Calculated properties

Ca<sub>4</sub>TiO<sub>5</sub> (Cmcm, No. 63) | r²SCAN+U | total magnetic moment per atom: 0.00 μB per atom
Zr<sub>3</sub>O (R-3c, No. 167) | r2SCAN | average volume per atom: 18.0 A^3/atom [expt.: volume = 17.83 Å³/atom (diffraction)]
Bi<sub>2</sub>O(SO<sub>4</sub>) (I4<sub>1</sub>/a, No. 88) | r²SCAN+rVV10 | total magnetic moment per atom: 0.00 μB per atom
Fe<sub>2</sub>VO<sub>4</sub> (P2<sub>1</sub>/m, No. 11) | r²SCAN+U | enthalpy of formation: -1.89 eV per atom
CsFe<sub>12</sub>Si<sub>16</sub>O<sub>48</sub> (C2, No. 5) | r²SCAN+U+rVV10 | bulk modulus B: 56 GPa
NiGa2ZrN4 (Pmn21) | r2SCAN | enthalpy of formation: -0.63 eV per atom
BiNi<sub>2</sub>AlO<sub>6</sub> (Pbcm, No. 57) | r²SCAN+U+rVV10 | enthalpy of formation: -1.62 eV per atom
SrO (I-43d, No. 220) | r2SCAN | enthalpy of formation: -2.64 eV per atom [expt.: SrO (Fm-3m): formation enthalpy = -592 kJ/mol (298 K, Kubaschewski thermochemical tables)]
MnCo<sub>2</sub>Al<sub>3</sub> (P-3m1, No. 164) | r2SCAN | volumetric mass density: 5.72 g/cm³ | cohesive energy of the solid: 4.31 eV per atom | density of states at the Fermi energy: 0.343 per eV per atom
AgCu<sub>2</sub>SbS<sub>4</sub> (I-42m, No. 121) | HSE06 | calculated bandgap energy: 0.71 eV
MnInO<sub>3</sub> (R3m, No. 160) | r2SCAN (remark: the magnetic order is undecided) | total magnetic moment per atom: 0.00 μB per atom
Mg<sub>2</sub>Hf<sub>3</sub>Ta<sub>2</sub>N<sub>8</sub>H<sub>2</sub> (R-3m, No. 166) | r2SCAN | volumetric mass density: 9.86 g/cm³ | cohesive energy of the solid: 6.19 eV per atom
LiHgAs (Pnma, No. 62) | r²SCAN+rVV10 | enthalpy of formation: -0.35 eV per atom
NaHgAs (Fddd, No. 70), (010) slab | r²SCAN+rVV10 | surface energy per unit area: 0.38 J m-2
La<sub>5</sub>Cu<sub>5</sub>O<sub>13</sub> (P4/m, No. 83) | r²SCAN+U | volumetric mass density: 7.21 g/cm³
Zr2(CN2)N2 (P21/c) | r2SCAN | enthalpy of formation: -1.19 eV per atom
CaNF (C2/m, No. 12) | r2SCAN | average volume per atom: 13.3 A^3/atom
La2NbAg (P2/c) | r2SCAN | average volume per atom: 28.5 A^3/atom
ThFe2GeC (P4mm) | PBEsol+DMFT at 600 K with a fixed double counting | magnetic-ion contribution to the states at the poorer edge of the DMFT gap (0 if there is no gap or a wide band sets it): 0.00 %
TiGe<sub>2</sub>N<sub>4</sub> (P2<sub>1</sub>/m, No. 11), spin-paired calculation | r2SCAN | volumetric mass density: 4.58 g/cm³ | cohesive energy of the solid: 5.10 eV per atom
LaAu<sub>3</sub>O<sub>6</sub> (C2/c, No. 15) | r2SCAN | enthalpy of formation: -1.14 eV per atom
Ni7Mn8O24 (P3) | HSE06 | average volume per atom: 9.2 A^3/atom
NiGaSbS4 (Pmc21) | r²SCAN+rVV10 | volumetric mass density: 4.05 g/cm³ | energy relative to the most stable decomposition products: 189 meV per atom | cohesive energy of the solid: 3.66 eV per atom
TiO<sub>2</sub> (P-31m, No. 162) | r²SCAN+U+rVV10 | enthalpy of formation: -3.23 eV per atom [expt.: TiO2 (phase not stated): formation enthalpy = -944.7 kJ/mol (from enthalpy of combustion of the metal)]